Calculated properties

crystal & symmetry & case & functional & result & experimental value \\
\hline
Hf8C5 & R-3m & -1% biaxial strain in the (0001) plane & r²SCAN & atomic volume 14.9 Å^3/atom & - \\
BaTaO3 & Pm-3m & - & r²SCAN & atomic volume 13.7 Å^3/atom & - \\
Ga2B3P5 & Imm2 & +2.4% uniaxial strain along [001] & PBEsol & atomic volume 14.8 Å^3/atom & - \\
RbLaSn2O6 & P4/mmm & - & SevenNet-l3i5 (machine-learned potential) & lowest ω_opt(Γ) (< 0 if imaginary) 28.35 cm-1 & - \\
HfZr2TiO8 & Cm, no. 8 & [100] axis strained uniaxially by -2.4% & SevenNet-0 (machine-learned potential) & strain energy 2.591 meV/atom; uniaxial stress σ (positive in tension) -2.424 GPa & - \\
AlTaO4 & I41/a, no. 88 & - & PBEsol & atomic volume 9.6 Å^3/atom & AlTaO4 (C2/m): volume 11.73 Å³/atom (diffraction) \\
epsilon-GaSe & - & - & LDA & computed band-gap energy 0.58 eV & band gap 2.0 eV (300 K) \\
InAl3AsBi3 & Cm, no. 8 & (001) biaxial strain, ε = +1.2% & r²SCAN & distance from Al to its farthest first-shell neighbor 2.823 Å; out-of-plane strain ε_⊥ for the (001) orientation -0.994 % & - \\